Computed values

rhombohedral ordered In<sub>0.5</sub>Ga<sub>0.5</sub>N [#160], neutral indium-on-gallium antisite (InGa), supercell of 28 atoms
functional: PBE0@PBE
calculated max. energy gap near E<sub>F</sub>: 1.813 eV
calculated occupied-unoccupied gap: 1.813 eV
measured: In0.5Ga0.5N (alloy, wurtzite, P63mc): band gap 1.75 eV (film, 295 K, optical absorption)

L10 NiFe(110) surface, slab thickness = 7.1 Å
functional: PET-OMat-S (machine-learned potential)
specific surface energy: 2.5 J/m^2

orthorhombic Ti<sub>3</sub>Cu<sub>2</sub>Al(010) surface [#59], slab thickness = 4.2 Å
functional: DFT (LDA)
nearest-neighbor distance averaged over all atoms: 2.529 Å
film thickness t from the outermost nuclear positions: 2.777 Å
minimum nearest-neighbour distance: 2.517 Å

Y<sub>2</sub>C, (11-20) slab, around 7 angstroms thick, outermost yttrium swapped out for titanium
functional: DFT (PBEsol)
net magnetic moment μ: 0.2 μB per atom

rhombohedral ordered Sc<sub>0.5</sub>In<sub>0.5</sub>N [#166], carbon atom occupying a nitrogen lattice site (CN), 1 out of 14
functional: DFT (PBEsol)
unit cell dimension a: 3.264 Å
c: 15.57 Å
mean dopant-site bond length (CN = 6): 2.287 Å
per-atom volume change ΔV/V<sub>0</sub>: 0.781 %

Mg<sub>2</sub>Ge, (111) slab, around 11 angstroms thick, outermost magnesium swapped out for calcium
functional: DFT (PBEsol)
calculated bandgap: 0.0 eV

ScTaO4 [Pc], N substituting for O (site 1 of 4), 12.5% N
functional: DFT (PBEsol)
total magnetic moment per cell: 1 Bohr magnetons

orthorhombic Ti<sub>2</sub>MoSi<sub>6</sub> [#21], neutral molybdenum vacancy (VMo), supercell of 36 atoms
functional: DFT (r2SCAN)
average outward displacement of the defect's nearest neighbors: -0.042 Å
maximum change in position of a host atom: 0.120 Å

CuTaS3 [Pnma], (001) surface, 17.5 Å film
functional: DFT (PBEsol)
IP: 5.5 eV

GaAl5P6 [C222], Si substituting for Al (site 3 of 3), 10% Si
functional: DFT (PBE)
unit cell dimension a: 5.512 Å
b-axis length: 16.27 Å
c: 5.512 Å
mean dopant-site bond length (CN = 4): 2.309 Å
per-atom volume change ΔV/V<sub>0</sub>: -1.236 %

orthorhombic TiSi<sub>2</sub>O<sub>6</sub> [#21], tantalum atom occupying a titanium lattice site (TaTi), 1 out of 4
functional: hybrid DFT (HSE06)
calculated max. energy gap near E<sub>F</sub>: 3.714 eV
calculated occupied-unoccupied gap: 2.250 eV
total magnetic moment per cell: 1 Bohr magnetons
largest on-site spin moment: 0.264 Bohr magnetons

WO3 [Cmcm], V substituting for W, 1 in 8
functional: DFT (PBE)
remark: doubtful: the cells may differ in a second way, such as a distortion that only some of them made, so their differences needn't come from the stated change
ΔE<sub>sub</sub>: 1.8 eV

ordered Ta<sub>0.5</sub>Nb<sub>0.5</sub>Se<sub>0.5</sub>S<sub>0.5</sub>Te, freestanding sheet
functional: PBE+rVV10L
vacuum work function: 5.1 eV

tetragonal ordered CsBr<sub>0.5</sub>Cl<sub>0.5</sub> [#123]
functional: DFT (PBEsol)
mean atomic volume: 36 A^3/atom

TiTaAl2 [Pmmm]
functional: DFT (PBE)
density of states within about 0.2 eV of the Fermi energy: 0.621 states/eV per atom
average v<sub>F</sub>: 4.175 10⁵ m/s

tetragonal ZrTaC<sub>2</sub> [#123], neutral zirconium vacancy (VZr), relative to the pure elements, supercell of 32 atoms
functional: PET-OMat-S (machine-learned potential)
E<sub>form</sub>: 6.3 eV

rhombohedral ScGaO<sub>3</sub> [#148]
functional: hybrid DFT (HSE06)
calculated bandgap: 6.3 eV

CdZnSe2 [P3m1], (11-20) surface, 4.1 Å film
functional: DFT (LDA)
specific surface energy: 0.4 J/m^2

Na2Al2SiGe [P4mm], neutral Al vacancy, 24-atom cell, from the pure elements
functional: BLYP
remark: doubtful: it includes the strain energy of another functional's geometry
E<sub>form</sub>: 1.0 eV

orthorhombic GeSe, freestanding sheet, layer count 3
functional: hybrid DFT (HSE06)
IP: 4.8 eV
measured: GeSe (orthorhombic layered, Pnma): ionisation energy 5.48 eV (XPS)

As2S3, neutral S vacancy (site 2 of 2) in a sheet, 30-atom cell
functional: DFT (PBEsol)
calculated max. energy gap near E<sub>F</sub>: 1.861 eV
calculated occupied-unoccupied gap: 1.861 eV

monoclinic W<sub>2</sub>Cr<sub>5</sub> [#12]
functional: DFT (PBEsol)
bulk modulus: 286 GPa

In2Ga2SSe3 [P3m1]
functional: PET-OMat-S+D3(BJ) (machine-learned potential)
elastic constant C<sub>44</sub>: 8.01 GPa

FeCo3 [P4/mmm], Pt substituting for Co (next to 12 Co), 1 in 24
functional: DFT (r2SCAN)
unit cell dimension a: 2.485 Å
c: 7.311 Å
mean dopant-site bond length (CN = 12): 2.532 Å
per-atom volume change ΔV/V<sub>0</sub>: 1.758 %

ZrSb, (001) slab, around 8 angstroms thick, outermost antimony swapped out for lead
functional: DFT (PBEsol)
density of states within about 0.2 eV of the Fermi energy: 0.843 states/eV per atom

trigonal AlBN<sub>2</sub> [#156], neutral boron-on-aluminum antisite (BAl), supercell of 36 atoms
functional: DFT (PBEsol)
average outward displacement of the defect's nearest neighbors: -0.194 Å
maximum change in position of a host atom: 0.198 Å

tetragonal gamma-LiAlO<sub>2</sub>(001) surface, slab thickness = 7.8 Å
functional: PET-MAD-S 1.6 (machine-learned potential)
specific surface energy: 1.8 J/m^2

ordered ZrSeTe<sub>0.25</sub>S<sub>0.75</sub>, freestanding sheet
functional: DFT (PBEsol)
remark: doubtful
CBM depth below vacuum: 5.3 eV

hexagonal TaInS<sub>2</sub> [#187]
functional: PET-MAD-S 1.6 (machine-learned potential)
formation energy from the elements: -1.0 eV/atom

cubic LuIn<sub>3</sub> [#221]
functional: revPBE+D3(BJ)
density of states within about 0.2 eV of the Fermi energy: 0.420 states/eV per atom

monoclinic PtNi<sub>3</sub>(001) surface [#15], slab thickness = 7.3 Å
functional: DFT (LDA)
density of states within about 0.2 eV of the Fermi energy: 1.804 states/eV per atom
spin polarisation in the vicinity of the Fermi level: -74.60 %
largest on-site spin moment: 0.757 Bohr magnetons

cubic CaSi<sub>2</sub> [#212], neutral calcium vacancy (VCa), supercell of 24 atoms
functional: DFT (PBE)
average outward displacement of the defect's nearest neighbors: -0.018 Å
maximum change in position of a host atom: 0.127 Å